Ce2TiO6 (space group P-3m1); PBEsol; density 6.620 g/cm³; mean distance to the nearest neighbour 2.160 Å; lattice constant a 3.757 Å; lattice constant c 8.701 Å; mean distance from the Ti site to its 8 nearest neighbours 2.153 Å
orthorhombic Al1 Ga4 N8 Sc1 Y2 (space group Amm2), -2% [001] uniaxial strain; AM05; calculated smallest direct gap 1.780 eV
cubic intermetallic Ag$_{7}$Cd (space group Fm$\bar{3}$m); PBEsol; volume 17.0 Å³ per atom
triclinic C$_{18}$H$_{14}$O$_{2}$Se$_{2}$ (space group P$\bar{1}$), (001) plane strained biaxially by +3%; HSE06+D3; lattice constant a 4.066 Å; lattice constant b 10.40 Å; lattice constant c 10.72 Å; density 1.719 g/cm³; mean distance to the nearest neighbour 1.172 Å; shortest distance from C to its first shell of neighbours 1.083 Å
trigonal LiRhSe$_{2}$ (lithium rhodium selenide) (space group P$\bar{3}$m1); HSE06; calculated smallest direct gap 1.633 eV
C14H8N2Se3 (space group Pca21), at 2 GPa; PET-OMat-S+D3(BJ) (machine-learned potential); volume 10.9 Å³ per atom [experiment: C14H8N2Se3 (Pca21) at ambient pressure: volume 12.67 Å³/atom (296 K, diffraction)]
monoclinic Al3 As2 Ga1 P2 (space group C2); SevenNet-l3i5 (machine-learned potential); volume 22.0 Å³ per atom
B19 MoPt, -1% [100] uniaxial strain; PBEsol; density of states within about 0.2 eV of the Fermi level 0.736 states/eV per atom; mean Fermi velocity 3.677 10⁵ m/s; energy relative to the unstrained cell 2.447 meV/atom; uniaxial stress, positive in tension -5.267 GPa